Computed values

PET-OMat-S (machine-learned potential) gives CrVF₆Cl₂ in Fm-3m (remark: without LO-TO splitting) a highest Γ-point phonon frequency of 484 cm⁻¹.
PBEsol gives PbGa₂Te₄ in I-4m2 (remark: without LO-TO splitting) a highest Γ-point phonon frequency of 219 cm⁻¹.
MACE-MPA-0 (machine-learned potential) predicts that Ir₂PtRuSi₄ in Pm (remark: without LO-TO splitting) has a highest Γ-point phonon frequency of 410 cm⁻¹.
PET-OMAD-S (machine-learned potential) predicts that RhPt in R-3m (remark: without LO-TO splitting) has a highest Γ-point phonon frequency of 225 cm⁻¹.
r²SCAN+D3(BJ) predicts that InGa₄AlP₆ in R3 ((0001) in-plane biaxial strain of +2%, no out-of-plane cell relaxation) (remark: without LO-TO splitting) has a highest Γ-point phonon frequency of 422 cm⁻¹.
PBE+D3 predicts that InSb (remark: without LO-TO splitting) has a highest Γ-point phonon frequency of 170 cm⁻¹. Experimentally, it has a highest zone-centre phonon of 180 cm⁻¹ (zinc blende, Raman spectroscopy).
r²SCAN predicts that a sheet of TiSe2 (remark: without LO-TO splitting) has a highest Γ-point phonon frequency of 309 cm⁻¹.
MACE-MPA-0 (machine-learned potential) gives HfMoCo₂Si₂ in Pmn2₁ (remark: without LO-TO splitting) a highest Γ-point phonon frequency of 394 cm⁻¹.
PBEsol predicts that Cu₂O in Pn-3m (uniaxial strain ε = +1.5% along [111]) (remark: without LO-TO splitting) has a highest Γ-point phonon frequency of 658 cm⁻¹. In the lab, unstrained Cu2O (cuprite, Pn-3m) shows a highest zone-centre phonon of 605 cm⁻¹ (single crystal, infrared reflectance with Kramers-Kronig transformation).
r²SCAN predicts that cassiterite (SnO₂) (remark: without LO-TO splitting) has a highest Γ-point phonon frequency of 765 cm⁻¹. As measured, it has a highest zone-centre phonon of 782 cm⁻¹ (rutile, single crystal, B2g, Raman active).
PBEsol gives a two-dimensional (2D) nanosheet of MoS₂ (ΔL/L_0 = +1.6% along the in-plane direction orthogonal to a shortest lattice vector, other dimensions clamped) (remark: without LO-TO splitting) a highest Γ-point phonon frequency of 468 cm⁻¹.
PET-OMat-S (machine-learned potential) gives rhombohedral Bi (-1% (0001) biaxial strain) (remark: without LO-TO splitting) a highest Γ-point phonon frequency of 95 cm⁻¹. Experiment gives unstrained Bi (rhombohedral (A7), R-3m) a highest zone-centre phonon of 98 cm⁻¹ (Raman).